Computed values

With r2SCAN, we obtain for trigonal ordered W0.5Mo0.5S0.5Te1.5 in P3m1 a calculated bandgap energy of 0.41 eV. Calculations on rhombohedral InNO3 in R3m with PBE0@PBE yield a calculated bandgap energy of 3.90 eV. With HSE06@PBE, we obtain for orthorhombic ordered Ga0.4Al0.6Sb in Imm2 (-2.25% (100) biaxial strain, out-of-plane dimension fixed) a calculated bandgap energy of 1.30 eV. Calculations on orthorhombic ordered Sn0.5Si0.5O2 in Pmmm (at a pressure of 5 GPa) with mBJ yield a calculated bandgap energy of 3.71 eV. Calculations on cubic Ba2PbHfO6 in Fm-3m with PW91 yield a calculated bandgap energy of 1.58 eV. Calculations on SnGeSi2O8 in P1 (+0.8% uniaxial strain along [001]) with PBE yield a calculated bandgap energy of 2.93 eV. Calculations on HfSiO4 in F-43m with HSE06 (remark: doubtful: the step to a band edge, which was taken from another method's bands, may not hold here) yield a calculated bandgap energy of 7.21 eV. As measured, HfSiO4 (amorphous) has a band gap of 6.0 eV. Calculations on trigonal MgZn5O6 in P3m1 (biaxially strained by +2% in the (0001) plane) with PBEsol yield a calculated bandgap energy of 0.79 eV. With PBE, we obtain for orthorhombic RuPtS4 in Cmmm (at a pressure of 3 GPa) a calculated bandgap energy of 0.00 eV. With mBJ, we obtain for orthorhombic Au2S3 in Fdd2 a calculated bandgap energy of 0.72 eV. With r2SCAN, we obtain for rhombohedral ordered InGa0.5Al0.5O3 in R3 (uniaxial strain ε = -3% along [11-20]) a calculated bandgap energy of 2.87 eV. With GLLB-SC, we obtain for monoclinic ordered Ge0.5Si0.5O2 in C2 a calculated bandgap energy of 7.36 eV. With HSE06, we obtain for a sheet of BaSn3O4 a calculated bandgap energy of 2.40 eV. Calculations on Fe2CS in Pmc21 with SCAN yield a calculated bandgap energy of 0.00 eV. Calculations on monoclinic ordered Sc0.25Ga0.25Al0.5N in Pm (uniaxial strain ∥ [010]: +2.25%, transverse dimensions constant) with PBEsol yield a calculated bandgap energy of 2.81 eV. With SCAN, we obtain for tetragonal KAgTe in P4/nmm (uniaxial strain ε = +0.5% along [100]) a calculated bandgap energy of 1.14 eV. Calculations on AlNbC2 in P63mc with PBEsol yield a calculated bandgap energy of 0.25 eV. Calculations on hexagonal ordered W0.75Mo0.25Se2 in P63/mmc with optB88-vdW yield a calculated bandgap energy of 0.88 eV. Calculations on trigonal ordered PtS0.25Se0.25Te1.5 in P3m1 with LDA yield a calculated bandgap energy of 0.00 eV. With GW (G0W0@LDA), we obtain for H4NBr in P-43m a calculated bandgap energy of 6.65 eV. With r2SCAN, we obtain for rhombohedral ScGaO3 in R3c (biaxially strained by -2% in the (0001) plane) a calculated bandgap energy of 4.35 eV. Calculations on cinnabar-type HgSe (biaxially strained by -1% in the (0001) plane) with PBE+D3 yield a calculated bandgap energy of 0.56 eV. Experimentally, unstrained HgSe (F-43m) has a band gap of 0.0 eV (zero-gap material). Calculations on orthorhombic ordered Cd0.5Zn0.5S0.5Se0.5 in Pmm2 (biaxially strained by +2% in the (010) plane) with HSE06@PBE yield a calculated bandgap energy of 1.74 eV. Experimentally, Cd0.5Zn0.5S0.5Se0.5 (wurtzite, P63mc) has a band gap of 2.43 eV (film, 300 K, optical transmission). With PBE+D3(BJ), we obtain for zinc-blende BP (uniaxial strain ∥ [111]: -1.5%, transverse dimensions constant) a calculated bandgap energy of 1.07 eV. Experimentally, unstrained BP (zinc blende, F-43m) has a band gap of 2.0 eV.